Within DFT (r2SCAN), GeIr4Si3Zr4 [Pm, no. 6] (uniaxial strain ∥ [100]: -1.5%) is found to have a volume of 16.1 A^3/atom. Within SevenNet-l3i5 (machine-learned potential), CoPdSi [P6_3/mmc, no. 194] is found to have a volume of 12.4 A^3/atom. Within DFT (r2SCAN), NaLi2AcP2 [P-3m1] is found to have a volume of 20.3 A^3/atom. Al6N3PAs2 [P3m1] was studied in DFT (r2SCAN), where its volume equals 15.6 A^3/atom. Within hybrid DFT (HSE06), ZrCoGe [Pnma] is found to have a volume of 15.2 A^3/atom. In experiments on unstrained La3Ni2O6 (I4/mmm), the volume is 13.83 Å³/atom (298 K, diffraction). Within SevenNet-0 (machine-learned potential), T′-type La3Ni2O6 ((001) biaxial strain, ε = +1.2%) is found to have a volume of 14.3 A^3/atom. Mg6SSe2Te3 [Pm, no. 6] was studied in DFT-PBEsol, where its volume equals 28.8 A^3/atom. Within DFT-PBEsol, TaTiCo2 [P21/m] is found to have a volume of 13.3 A^3/atom. AgAlGeSe4 [I-4] was studied in hybrid DFT (HSE06), where its volume equals 25.6 A^3/atom. Within DFT (r2SCAN), Cr8Re [I4/mmm, no. 139] is found to have a volume of 11.7 A^3/atom. AsPPo3 [P2/c, no. 13] was studied in r2SCAN+D3(BJ), where its volume equals 29.5 A^3/atom. AlIn3NP3 [Amm2, no. 38] was studied in SevenNet-0 (machine-learned potential), where its volume equals 21.9 A^3/atom. Within DFT (LDA), Al3B3N5As [Cm] is found to have a volume of 12.0 A^3/atom. Ni4PdTi [F-43m, no. 216] was studied in DFT (r2SCAN), where its volume equals 12.0 A^3/atom. Fe3Pd4 [C2/m, no. 12] was studied in HSE12s, where its volume equals 15.0 A^3/atom. AlPt7 [Fm-3m, no. 225] (uniaxial strain ∥ [111]: +1%) was studied in DFT (r2SCAN), where its volume equals 15.1 A^3/atom. MoNb3W4 [P4/mmm, no. 123] (uniaxial strain ∥ [110]: -1%) was studied in DFT (r2SCAN), where its volume equals 16.5 A^3/atom. Within DFT-PBEsol, IrMo4Ni2Rh [P4/mmm, no. 123] is found to have a volume of 13.6 A^3/atom. Within DFT-PBEsol, In5AlP3Sb3 [P3m1] is found to have a volume of 28.9 A^3/atom. Mg2Pd3Pt [Cmmm, no. 65] ((001) biaxial strain, ε = +0.75%) was studied in hybrid DFT (HSE06), where its volume equals 15.5 A^3/atom. AsC2SbSc4 [P-6m2, no. 187] ((11-20) biaxial strain, ε = -1%) was studied in PET-MAD-S 1.6 (machine-learned potential), where its volume equals 17.0 A^3/atom. GePZr3 [Cm, no. 8] (ordering with Cm symmetry, 50% of pairs unlike) was studied in DFT-PBEsol, where its volume equals 19.5 A^3/atom. Within DFT-PBEsol, chalcopyrite CuGaTe2 (uniaxial strain ∥ [100]: +3%) is found to have a volume of 27.0 A^3/atom. Within SCAN+rVV10, Co3PRh [Pm-3m, no. 221] is found to have a volume of 13.3 A^3/atom. In the lab, unstrained K2S3 (Cmc21) shows a volume of 27.08 Å³/atom (diffraction). Within DFT-PBEsol, K2S3 [Cmc2_1, no. 36] (uniaxial strain ∥ [100]: +2.4%) is found to have a volume of 26.4 A^3/atom. Ru2CoNi4 [Imm2] was studied in MACE-MPA-0 (machine-learned potential), where its volume equals 11.9 A^3/atom. Within optPBE-vdW, GeSSe3Sn [P2_1/m, no. 11] ((100) biaxial strain, ε = +4.5%) is found to have a volume of 25.8 A^3/atom. Au2Ga3Zn [P-4m2, no. 115] was studied in PET-OMAD-S (machine-learned potential), where its volume equals 18.4 A^3/atom. TlCrF6 [R-3] was studied in HISS, where its volume equals 14.5 A^3/atom. Within DFT-PBEsol, Al3GaN4 [Imm2, no. 44] is found to have a volume of 10.1 A^3/atom. Sr2Au3Ag4 [Fmmm] (-0.75% uniaxial strain along [001]) was studied in DFT-PBEsol, where its volume equals 20.9 A^3/atom. Within DFT (r2SCAN), GaYZn [P6_3/mmc, no. 194] is found to have a volume of 20.1 A^3/atom.